Computed values

RuZr2Ge2 (P4/mbm), neutral vacant Ge site (Va_{Ge}), 30-atom supercell; DFT-HSE06; DOS within ~0.4 eV of EF 0.385 states/eV per atom
MnCoCa3O6 (R-3c); PBEsol+U; largest atomic spin magnetic moment 2.936 Bohr magnetons
Pd2NiCo3FeMn (C2/m); DFT-PBEsol; magnetic moment per atom 1.51 μB/atom
SnInZr2 (P4/mmm), Pb atom occupying an In lattice site (Pb_{In}), 1-in-8 replacement; PET-OMat-S (machine-learned potential); energy of substitution 0.55 eV
PtLi4O4 (I4/m); MACE-MPA-0 (machine-learned potential); ΔEf -1.56 eV per atom
Hf2O (Pnnm), Se atom occupying an O lattice site (Se_{O}), 1-in-8 replacement; mTASK; DOS within ~0.4 eV of EF 0.270 states/eV per atom
NiCo5Fe6, (10-10) slab, t_film ≈ 10 Å, surface ∥ parent {211}_cubic, outermost Fe → Ru; BEEF-vdW; largest atomic spin magnetic moment 2.793 Bohr magnetons
(110) HfH2Se2 surface (C2/m), slab thickness = 13.2 Å; DFT-HSE06; calculated lowest direct bandgap 1.849 eV
(10-10) BiPbK surface (P63mc), slab thickness = 4.0 Å; DFT-HSE06 (remark: doubtful: it includes the strain energy of another functional's geometry); surface energy per unit area 0.33 J/m^2
AuLaN (P4/nmm), neutral vacant N site (Va_{N}), 24-atom supercell, referenced to the pure elements; MS0 (remark: doubtful: it includes the strain energy of another functional's geometry); energy of formation 0.51 eV
cadmium sulfide (Cm); DFT-PBEsol; atomic volume 24.8 A^3/atom; vs measured: CdS (F-43m): volume = 24.81 Å³/atom (diffraction)
FeRu2HfC (P4/mmm), neutral antisite Hf on the Ru sublattice (Hf_{Ru}), 30-atom supercell, referenced to the pure elements; DFT-r2SCAN; energy of formation 1.43 eV
Al6Pt2W3Nb (R3m); MACE-MPA-0 (machine-learned potential); atomic volume 14.7 A^3/atom
Ti4MnRh3 (P4/mmm), (110) surface, 6.3 Å film; DFT-r2SCAN; surface energy per unit area 2.26 J/m^2
Pt5SnSb (P4/mmm), neutral Pt vacancy (12-fold site), 28-atom cell; DFT-r2SCAN; DOS within ~0.4 eV of EF 0.325 states/eV per atom
SnHgAg2Se2Te2 (C2); HISS; calculated widest gap in the density of states around EF 0.765 eV; calculated E_LUMO − E_HOMO 0.765 eV
InTeI (C2/m), neutral In-on-Te antisite, 36-atom cell, from the pure elements; vdW-DF-cx (remark: doubtful: it includes the strain energy of another functional's geometry); energy of formation 1.71 eV
(11-20) CoAuS2 surface (P63/mmc), slab thickness = 6.6 Å; HSEsol; calculated lowest direct bandgap 1.202 eV
MnFe2MgN (P4/mmm); DFT-r2SCAN; magnetic moment per atom 1.64 μB/atom
(010) Sn2PbK2Se4 surface (C2/m), slab thickness = 4.2 Å; DFT-HSE06; calculated lowest direct bandgap 1.695 eV
(11-20) BiZnFr surface (P-6m2), slab thickness = 11.7 Å; r2SCAN+SOC; ionization energy 3.16 eV
RuV7 (Im-3m); r2SCAN-L; DOS within ~0.4 eV of EF 1.345 states/eV per atom
(010) Zn2SrK2S4 surface (C2/m), slab thickness = 6.0 Å; PBEsol+D3(BJ) (remark: doubtful); calculated band-gap energy 2.32 eV
wurtzite-derived Zn2PN3, Se atom occupying a P lattice site (Se_{P}), 1-in-6 replacement; DFT-HSE06; calculated widest gap in the density of states around EF 1.658 eV; calculated E_LUMO − E_HOMO 1.658 eV; total magnetization of the cell 1 Bohr magnetons; largest atomic spin magnetic moment 0.400 Bohr magnetons; vs measured: undoped Zn2PN3 (Cmc21): band gap = 3.8 eV (powder, 295 K, diffuse reflectance)